Calculated properties

With DFT (PBEsol), we obtain for ScInAl₂N₄ in P4̄m2, No. 115 (ε_biax = +2.4% in the (100) plane) (remark: without LO-TO splitting) a highest optical phonon frequency at Γ of 715 1/cm.

With r2SCAN meta-GGA, we obtain for Hg₂Cd₄SeTe₅ in P3m1, No. 156 (remark: without LO-TO splitting) a highest optical phonon frequency at Γ of 165 1/cm.

Calculations on HfPtPdCu in I4̄m2, No. 119 (ε_biax = +0.8% in the (001) plane) with HSE06 hybrid DFT (remark: without LO-TO splitting) yield a highest optical phonon frequency at Γ of 177 1/cm.

With HSE06 hybrid DFT, we obtain for FeRh2In in P4/mmm (-1.5% uniaxial strain along [100]) (remark: without LO-TO splitting) a highest optical phonon frequency at Γ of 262 1/cm.

Experiment gives CuO (monoclinic (tenorite), C2/c) a highest zone-centre phonon of 625 cm⁻¹ (powder, 300 K, Raman spectroscopy). With DFT-LDA, we obtain for CuO in P42/mmc (remark: without LO-TO splitting) a highest optical phonon frequency at Γ of 558 1/cm.

With DFT (PBEsol), we obtain for In₄AlPAs₄ in Imm2, No. 44 (at p = 3 GPa) (remark: without LO-TO splitting) a highest optical phonon frequency at Γ of 359 1/cm.

With Stillinger-Weber (force field), we obtain for Cd₇ZnTe₈ in P3m1, No. 156 (remark: without LO-TO splitting) a highest optical phonon frequency at Γ of 259 1/cm.

With SevenNet-l3i5+D3(BJ) (machine-learned potential), we obtain for BaTiV₂O₈ in C2/m, No. 12 (remark: without LO-TO splitting) a highest optical phonon frequency at Γ of 937 1/cm.